DFT results

## nickel platinum antimonide (Ni6PtSb) (P-6m2)
r²SCAN results
ΔE_f: -0.06 eV atom⁻¹

## lithium beryllium nitride (Li4BeN2) (R-3m)
r²SCAN results
ΔE_f: -0.70 eV atom⁻¹

## cesium lithium lanthanum sulfide (CsLiLa2S4) (Cmcm)
r2SCAN+rVV10 results
ΔE_f: -2.18 eV atom⁻¹

## SnSb3As (Cc)
r2SCAN+rVV10 results
ΔE_f: 0.05 eV atom⁻¹

## V5Cr5Ge6 (Cm)
r²SCAN results
ΔE_f: -0.21 eV atom⁻¹

## Zr3Ni6Ga2 intermetallic (Im-3m)
r²SCAN results
ΔE_f: -0.55 eV atom⁻¹

## PbU4O12 (C2/m)
r2SCAN+U results
ΔE_f: -3.07 eV atom⁻¹

## Ca2Pd3Sn intermetallic (R-3m)
r²SCAN results
ΔE_f: -0.81 eV atom⁻¹

## NH4BeCl3 (P1)
r2SCAN+rVV10 results
ΔE_f: -1.04 eV atom⁻¹

## barium titanium oxide (BaTiO3) (P-3m1)
r²SCAN results
ΔE_f: -3.37 eV atom⁻¹
experiment: BaTiO3 (P4mm): formation enthalpy = -1660 kJ/mol, or -3.441 eV/atom (298 K, Barin's thermochemical tables)

## strontium calcium zinc antimonide (SrCaZnSb2) (Cmc21)
r2SCAN+rVV10 results
ΔE_f: -1.01 eV atom⁻¹

## BaCaPt8B2 (P6/mmm)
r²SCAN results
ΔE_f: -0.72 eV atom⁻¹

## NbTe3O9 (Cc)
r²SCAN results
ΔE_f: -1.44 eV atom⁻¹

## Fr2LiYbBr6 (Fm-3m)
r2SCAN+rVV10 results
ΔE_f: -1.97 eV atom⁻¹

## thallium lanthanum magnesium telluride (TlLaMgTe3) (Cmcm)
r2SCAN+rVV10 results
ΔE_f: -1.18 eV atom⁻¹

## francium iron sulfide (FrFe2S3) (Cmcm)
r2SCAN+rVV10 results
ΔE_f: -0.93 eV atom⁻¹

## mercury thallium telluride (Hg2Tl6Te3) (P-1)
r2SCAN+rVV10 results
ΔE_f: -0.22 eV atom⁻¹

## strontium iridium aluminum silicide (Sr2Ir4AlSi3) (P-4m2)
r²SCAN results
ΔE_f: -0.89 eV atom⁻¹

## sodium silver plutonium sulfide (Na4AgPu3S8) (R-3m)
r²SCAN results
ΔE_f: -1.60 eV atom⁻¹

## YPt4GaAl2 (R-3m)
r²SCAN results
ΔE_f: -1.05 eV atom⁻¹

## rubidium thallium neptunium selenide (Rb4TlNp3Se8) (R-3m)
r2SCAN+rVV10 results
ΔE_f: -1.54 eV atom⁻¹

## KAgBe2F6 (C2/c)
r²SCAN results
ΔE_f: -2.97 eV atom⁻¹

## magnesium tin fluoride (Mg2SnF6) (P-31m)
r²SCAN results
ΔE_f: -3.29 eV atom⁻¹

## Ag6TeF12 (R-3)
r²SCAN results
ΔE_f: -1.46 eV atom⁻¹